First-principles data

According to SevenNet-0 (machine-learned potential), trigonal Mg$_{2}$ZnO$_{3}$ [P$\bar{3}$m1, #164] (-1% uniaxial strain along [0001]) has a lowest optical phonon at the zone centre (negative if imaginary) of 137.7 cm⁻¹. According to DFT-PBE, trigonal Hg$_{2}$SnF$_{6}$ [P$\bar{3}$1m, #162] (remark: without LO-TO splitting) has a top optical phonon of 297 cm-1. At the DFT-PBE level, Hg2CuSn [Fm-3m] (remark: without LO-TO splitting) shows a top optical phonon of 80 cm-1. According to vdW-DF, monoclinic Pt$_{3}$NiGeSi$_{3}$ [Pm, #6] (at 5 GPa) has a density of states within about 0.2 eV of the Fermi level of 0.266 states/eV per atom. At the DFT-PBE level, CoPt3Ge4 [Pm] (+1.5% biaxial strain in the (001) plane) (remark: doubtful: the average over energy may be far from the value at the Fermi level itself, and can even change the other way) shows a density of states within about 0.2 eV of the Fermi level of 0.366 states/eV per atom. At the HSE06@PBE level, InAlPAs [Pmm2] (-0.75% biaxial strain in the (001) plane) shows a calculated band gap of 1.72 eV. At the BLYP level, GeO2 [R32] shows a calculated smallest direct gap of 3.135 eV. Experiment gives GeO2 (rutile, P42/mnm) a band gap of 4.68 eV (10 K, optical absorption). At the GW (G0W0@PBE) level, cubic GaSb (at 4 GPa) shows a calculated smallest direct gap of 0.973 eV. As measured, GaSb (zincblende, F-43m) at ambient pressure has a band gap of 0.81 eV (4 K). At the DFT (LDA) level, tetragonal Pb$_{2}$TiTaO$_{6}$ [P4/mmm, #123] shows a calculated band gap of 0.00 eV. At the HSE06@PBE level, type-VIII clathrate Si (+3.6% uniaxial strain along [001]) shows a calculated band gap of 1.64 eV. Experimentally, unstrained Si (diamond cubic, Fd-3m) has a band gap of 1.1 eV. According to DFT-PBEsol, rhombohedral ordered In$_{0.5}$Al$_{1.5}$O$_{3}$ [R3, #146] has a volume of 9.5 Å³/atom. According to DFT-PBEsol, trigonal Y$_{2}$O$_{2}$S has a lowest optical phonon at the zone centre (negative if imaginary) of 140.7 cm⁻¹, a mean electronic relative permittivity of 5.234, a long-wavelength refractive index (mean over directions) of 2.288 and a birefringence (extraordinary less ordinary index) of -0.022. In the lab, it shows a refractive index of 2.15. According to DFT-PBEsol, Cd2SSe [P-4m2] (+3% biaxial strain in the (001) plane) has a lowest optical phonon at the zone centre (negative if imaginary) of 46.73 cm⁻¹. According to DFT-HSE06, hexagonal ordered GaTe$_{0.5}$S$_{0.5}$ [P$\bar{6}$m2, #187] has a calculated smallest direct gap of 0.680 eV. At the DFT-PBEsol level, tetragonal NaPb$_{3}$ [P4/mmm, #123] (-2.25% biaxial strain in the (110) plane) (remark: doubtful) shows a density of states within about 0.2 eV of the Fermi level of 0.502 states/eV per atom, a mean Fermi velocity of 5.556 10⁵ m/s and an energy relative to the unstrained cell of 4.016 meV/atom. According to DFT-PBE, hexagonal Cd$_{4}$Ca$_{4}$As$_{3}$PCl$_{4}$ [P$\bar{6}$m2, #187] has a lattice constant a of 9.379 Å, a lattice constant c of 6.060 Å, a density of 3.624 g/cm³, a mean distance to the nearest neighbour of 2.690 Å, a shortest distance from P to its first shell of neighbours of 2.639 Å and a longest distance from P to its first shell of neighbours of 2.639 Å.